DFT results

[DFT-PBE] AlB2-type ZrB2 (P6/mmm): formation energy = -1.02 eV/atom [experimental value: formation enthalpy = -322.6 kJ/mol (C32, 298 K)]
[AM05] ZrHfGe2O8 (C2/m), +1% uniaxial strain parallel to [010]: electron effective mass = 0.32 m_e
[DFT (LDA)] PtBrCl (Cc), +1.5% biaxial strain in the (010) plane, other dimensions held: electron effective mass = 0.58 m_e
[DFT-PBE] L12 Fe3Ge, lattice parameters set to Fe3Si values: magnetic moment = 1.59 μB/atom [experimental value: unstrained Fe3Ge (cubic L1_2 (ε1), Pm-3m): saturation moment per atom = 1.65 μB (0 K)]
[DFT-r2SCAN] Sn2CGe (R3m): density of states within about 0.2 eV of the Fermi level = 0.163 states/eV per atom, mean Fermi velocity = 4.483 10⁵ m/s
[DFT-PBEsol] alumina (C2/c): volume = 11.7 Å³/atom [experimental value: Al2O3 (R-3c): volume = 8.47 Å³/atom (diffraction)]
[SevenNet-0 (machine-learned potential)] Nb4AsP3 (C2), +4.5% shear strain between [001] and [010]: energy relative to the unstrained cell = 6.161 meV/atom, shear stress = 2.638 GPa
[DFT-PBE] Al2Ga2PAs3 (Cm): electron effective mass = 0.08 m_e
[DFT-PBE] TiWO5 (Pmm2), on the lattice of HfWO5: electron effective mass = 0.62 m_e
[DFT-PBEsol] ZnPtTaTi (P4mm): density of states within about 0.2 eV of the Fermi level = 0.960 states/eV per atom, mean Fermi velocity = 3.536 10⁵ m/s
[PET-MAD-S 1.6 (machine-learned potential)] Sn3CdS4 (R-3m), +1.5% uniaxial strain parallel to [0001]: volume = 23.6 Å³/atom
[r2SCAN+D3(BJ)] δ-HAlO2 (Pnnm) (remark: doubtful: it includes the strain energy of another functional's geometry): formation energy = -2.55 eV/atom [experimental value: HAlO2 (boehmite, Cmcm): formation enthalpy = -983.57 kJ/mol (298 K)]
[DFT-HSE06] Ti2Se3S, sheet: ionization potential = 6.74 eV
[DFT-PBEsol] KRbAs2F12 (P-1), (001)-plane biaxial strain: +0.8%: volume = 15.3 Å³/atom
[MACE-MPA-0 (machine-learned potential)] CrHfC2 (R-3m): lowest optical phonon at the zone centre (negative if imaginary) = 143.2 cm⁻¹
[optB88-vdW] NaMn2InS4 (I-42m): magnetic moment = 0.00 μB/atom